According to mBEEF, PuRb2O2Cl4 (C2/m, #12) (+2.4% biaxial strain in the (001) plane) has a largest spin moment on one atom of 2.101 μB, an energy relative to the unstrained cell of 1.781 meV/atom and a mean in-plane stress, positive in tension of 0.518 GPa. At the MVS level, Ni6CrAs (P4/mmm, #123) (on the lattice of CrNi6Sb) shows a largest spin moment on one atom of 3.056 μB. At the PBEsol+SOC level, Pt4Co (R-3m, #166) (spins parallel) shows a largest spin moment on one atom of 1.901 μB and a largest orbital moment on one atom, in size of 0.053 μB. According to DFT-LDA, NiPS3 (C2/m) (+2% uniaxial strain along [100]) has a largest spin moment on one atom of 0.962 μB. In experiments on unstrained NiPS3 (C2/m), the ordered moment is 1.05 μB (for Ni, by neutron diffraction). At the DFT-LDA level, MnNaKCl6 (P312, #149) shows a largest spin moment on one atom of 2.760 μB. According to r²SCAN, OsBaF6 (R-3m, #166) (at 5 GPa) (remark: doubtful: the result may have an error that comes from the set-up or the analysis) has a largest spin moment on one atom of 1.198 μB. At the PBEsol+SOC level, trirutile VTa2O6 (remark: not the ground state) shows a largest spin moment on one atom of 2.297 μB and a largest orbital moment on one atom, in size of 0.055 μB. According to GGA-PBEsol, Cs2CrClBr5 (I4mm) (spins alternating (101) planes) has a largest spin moment on one atom of 2.204 μB and an energy relative to the ferromagnetic start of 12.31 meV per Cr atom. At the HSE level, FeCs2F5 (P4/mmm, #123) (on the lattice of Rb2FeF5) shows a largest spin moment on one atom of 4.308 μB. According to HSE, NiCuO2 (C2/m, #12) (spins parallel) has a largest spin moment on one atom of 1.635 μB. At the HSE level, MnNa2F6 (P-31m, #162) (spins alternating (0001) planes) shows a largest spin moment on one atom of 2.662 μB and an energy relative to the ferromagnetic start of -0.06 meV per Mn atom. At the HSE level, MnBaS2O8 (R-3, #148) shows a largest spin moment on one atom of 4.637 μB. At the DFT-LDA level, C14H20CuF12N2O2 (P2/c, #13) (at 1.5 GPa) shows a largest spin moment on one atom of 0.495 μB. According to vdW-DF2, SrB2MnO6 (R-3, #148) (spins parallel) has a largest spin moment on one atom of 2.720 μB. According to LDA+U, FeNa2GeS4 (C2, #5) (spins up-up-down) has a largest spin moment on one atom of 3.305 μB and an energy relative to the parallel start of -1.930 meV per Fe atom. At the MVS level, BaVAs2O8 (C2/m) (+1% biaxial strain in the (001) plane) shows a largest spin moment on one atom of 1.015 μB.